{"formula": "monoclinic ordered HfS0.25Se0.75Te", "sg": "Pm, no. 6", "xc": "r2SCAN+D3(BJ)", "length of lattice vector a [Å]": 6.658, "unit-cell edge length b [Å]": 3.852, "c-axis length [Å]": 13.12}
{"formula": "tetragonal SnAg2MgSe4", "sg": "I-4, no. 82", "case": "bismuth dopant on a tin site, 1 in every 4 substituted", "xc": "r2SCAN", "length of lattice vector a [Å]": 6.120, "c-axis length [Å]": 11.85, "mean dopant–neighbour distance over the 4 closest atoms [Å]": 2.737, "ΔV_atom/V_atom [%]": 1.194}
{"formula": "cubic CdNi4Pr", "sg": "F-43m, no. 216", "xc": "PBEsol", "length of lattice vector a [Å]": 6.955, "lab value": "a = 7.129 Å (X-ray diffraction)"}
{"formula": "tetragonal HfRb2ClBr5", "sg": "I4mm, no. 107", "case": "tellurium dopant on a bromine site (5-fold site), 1 in every 20 substituted", "xc": "HSE06", "length of lattice vector a [Å]": 7.687, "c-axis length [Å]": 10.93, "mean dopant–nearest-neighbour distance [Å]": 2.851, "ΔV_atom/V_atom [%]": 1.757}
{"formula": "monoclinic ZnHgCdS3", "sg": "C2, no. 5", "xc": "r2SCAN", "length of lattice vector a [Å]": 19.60, "unit-cell edge length b [Å]": 4.124, "c-axis length [Å]": 6.571, "crystal density [g/cm3]": 6.247, "mean nearest-neighbour distance [Å]": 2.416, "lattice parameter β (conventional cell) [deg]": 108.2}
{"formula": "orthorhombic indium(II) sulfide", "case": "lead dopant on a sulfur site, 1 in every 16 substituted", "xc": "PBEsol", "length of lattice vector a [Å]": 4.380, "unit-cell edge length b [Å]": 10.75, "c-axis length [Å]": 4.023, "mean dopant–neighbour distance over the 3 closest atoms [Å]": 2.858, "ΔV_atom/V_atom [%]": 2.687}
{"formula": "orthorhombic ordered ScSe0.75S0.25", "sg": "Cmmm, no. 65", "case": "phosphorus dopant on a selenium site (site 2 of 2), 1 in every 12 substituted", "xc": "r2SCAN", "length of lattice vector a [Å]": 7.647, "unit-cell edge length b [Å]": 10.79, "c-axis length [Å]": 3.805, "mean dopant–neighbour distance over the 6 closest atoms [Å]": 2.566, "ΔV_atom/V_atom [%]": -0.523}
{"formula": "MgAu2Sn", "sg": "P4/mmm", "case": "Li substituting for Au, 1 in 16", "xc": "r2SCAN", "length of lattice vector a [Å]": 3.563, "c-axis length [Å]": 6.134, "mean dopant–neighbour distance over the 14 closest atoms [Å]": 3.103, "ΔV_atom/V_atom [%]": -0.026}